DFT results

CuO in P4_2/mmc, [110], [001] shear strain component = +4.5% by PBEsol → mean density of states in a window of roughly ±0.2 eV centred on EF 0.545 states/eV per atom, mean carrier speed at the Fermi energy 3.028 10⁵ m/s, strain energy 0.107 meV/atom, σ_shear 0.129 GPa
ordered Zr0.5Ti0.5Se2 in P-3m1, lattice fixed to that of ZrTiS4 by PBE+D3(BJ) → mean density of states in a window of roughly ±0.2 eV centred on EF 0.256 states/eV per atom, G_Hill 45.42 GPa, E_VRH 113.9 GPa, single-crystal elastic constant C11 140.6 GPa, single-crystal elastic constant C12 37.40 GPa, single-crystal elastic constant C13 47.13 GPa
Ta2PAsS6 in Cm by r2SCAN → mean density of states in a window of roughly ±0.2 eV centred on EF 0.417 states/eV per atom
Ru5Pt3Ni2 in P2/m by r2SCAN → mean density of states in a window of roughly ±0.2 eV centred on EF 1.263 states/eV per atom
Si7C in P-43m, [110], [001] shear strain component = +1.8% by GFN1-xTB (tight binding) → mean density of states in a window of roughly ±0.2 eV centred on EF 0.146 states/eV per atom, strain energy 1.276 meV/atom, σ_shear 1.181 GPa
KSc3VP4 in P-43m, +2.4% biaxial strain parallel to (001) by PBEsol → mean density of states in a window of roughly ±0.2 eV centred on EF 1.073 states/eV per atom, strain energy 4.906 meV/atom, direction-averaged in-plane stress σip (positive for tension) 1.242 GPa
Al2O2Se in I4/mmm by PBEsol → mean density of states in a window of roughly ±0.2 eV centred on EF 0.141 states/eV per atom
NbWSSe3 in P3m1, +2% biaxial strain parallel to (0001) by vdW-DF → mean density of states in a window of roughly ±0.2 eV centred on EF 0.527 states/eV per atom
Sc4IrPtGa2 in R-3m, (0001) biaxial strain, ε∥ = +1.6%, ε⊥ = 0 by PBEsol → mean density of states in a window of roughly ±0.2 eV centred on EF 0.498 states/eV per atom, strain energy 7.088 meV/atom, direction-averaged in-plane stress σip (positive for tension) 4.249 GPa
Ge in Ia-3 by GFN1-xTB (tight binding) → mean density of states in a window of roughly ±0.2 eV centred on EF 0.176 states/eV per atom, G_Hill 33.79 GPa, E_VRH 85.98 GPa, total energy with respect to the Cmcm structure 69.66 meV/atom, Poisson's ratio (Hill) 0.272, empirical Vickers hardness estimate 5.102 GPa; vs experiment: Ge (Fd-3m): shear modulus 54.6 GPa, Young's modulus 128 GPa, Poisson's ratio 0.28, microindentation hardness 800 kgf/mm² (single crystal)
gamma-Ni by PBEsol+SOC → mean density of states in a window of roughly ±0.2 eV centred on EF 1.635 states/eV per atom, mean carrier speed at the Fermi energy 2.841 10⁵ m/s, largest local magnetic moment (spin contribution) 0.649 μ_B; vs experiment: ordered moment 0.6 μB (for Ni, reduced to saturation at 0 K)
ordered PdGe0.25Si0.75 in Pm by LAK → mean density of states in a window of roughly ±0.2 eV centred on EF 0.221 states/eV per atom
VS2, freestanding sheet by LDA (remark: doubtful) → mean density of states in a window of roughly ±0.2 eV centred on EF 0.754 states/eV per atom, largest local magnetic moment (spin contribution) 0.000 μ_B
ScNbH2 in Pmmm, +2.4% biaxial strain parallel to (100) by r2SCAN → mean density of states in a window of roughly ±0.2 eV centred on EF 0.382 states/eV per atom
ordered Ga0.5In0.5N in P-6m2 by PBEsol (remark: doubtful) → mean density of states in a window of roughly ±0.2 eV centred on EF 0.008 states/eV per atom
Mg2MoAs2F in P-6m2 by PBEsol → mean density of states in a window of roughly ±0.2 eV centred on EF 0.298 states/eV per atom
Pt2GaAl2 in P3m1, lattice fixed to that of Ni2GaAl2 by PBEsol → mean density of states in a window of roughly ±0.2 eV centred on EF 0.156 states/eV per atom
HfSnSe2Te2, freestanding sheet by r2SCAN → mean density of states in a window of roughly ±0.2 eV centred on EF 0.244 states/eV per atom
Sr2N in R-3m, +1.6% uniaxial strain along [0001] by LDA (VWN) → mean density of states in a window of roughly ±0.2 eV centred on EF 0.315 states/eV per atom, mean carrier speed at the Fermi energy 4.734 10⁵ m/s
CuCd2ZnO4 in Amm2 by PW91 (remark: doubtful) → mean density of states in a window of roughly ±0.2 eV centred on EF 0.078 states/eV per atom, near-EF spin polarization 14.93 %
Ni4MgGe in P-6m2, at 15 gigapascals by PBEsol → mean density of states in a window of roughly ±0.2 eV centred on EF 0.576 states/eV per atom
Y3ScCu4 in Im-3m by LDA → mean density of states in a window of roughly ±0.2 eV centred on EF 0.619 states/eV per atom
HfNbO4 in R-3m, uniaxial strain ε = +3.6% along [0001] by r2SCAN → mean density of states in a window of roughly ±0.2 eV centred on EF 0.846 states/eV per atom, strain energy 6.205 meV/atom, σ_uniaxial (tensile > 0) 6.256 GPa
AuIn in R-3m by PBE (remark: doubtful: it relaxed to a cell whose proportions differ from the given one's by over 8%) → mean density of states in a window of roughly ±0.2 eV centred on EF 0.342 states/eV per atom
TiTaRu2 in P4/mmm by r2SCAN (remark: doubtful: the average over energy may be far from the value at the Fermi level itself, and can even change the other way) → mean density of states in a window of roughly ±0.2 eV centred on EF 0.734 states/eV per atom
YHf2Ta in Pmm2, lattice fixed to that of YHf2V by optB88-vdW → mean density of states in a window of roughly ±0.2 eV centred on EF 1.058 states/eV per atom, mean carrier speed at the Fermi energy 2.598 10⁵ m/s
Li2CoMnO4 in I-4m2 by PBE+U → mean density of states in a window of roughly ±0.2 eV centred on EF 0.330 states/eV per atom, near-EF spin polarization -76.65 %, largest local magnetic moment (spin contribution) 3.637 μ_B
GaAs in Fm-3m, lattice fixed to that of InAs by PBEsol → mean density of states in a window of roughly ±0.2 eV centred on EF 0.677 states/eV per atom, mean carrier speed at the Fermi energy 8.614 10⁵ m/s
KSnO3 in P4mm, [100], [001] shear strain component = +5.4% by PBEsol → mean density of states in a window of roughly ±0.2 eV centred on EF 0.960 states/eV per atom, strain energy 3.305 meV/atom, σ_shear 1.189 GPa
LiLaCdP2 in Pmmm by PBEsol (remark: doubtful) → mean density of states in a window of roughly ±0.2 eV centred on EF 0.219 states/eV per atom
Se in Pmma by PBE+D3(BJ) (remark: doubtful: it relaxed to a cell whose proportions differ from the given one's by over 8%) → mean density of states in a window of roughly ±0.2 eV centred on EF 0.462 states/eV per atom, mean carrier speed at the Fermi energy 12.83 10⁵ m/s
PdPt3GeSi3 in Pm by WC → mean density of states in a window of roughly ±0.2 eV centred on EF 0.260 states/eV per atom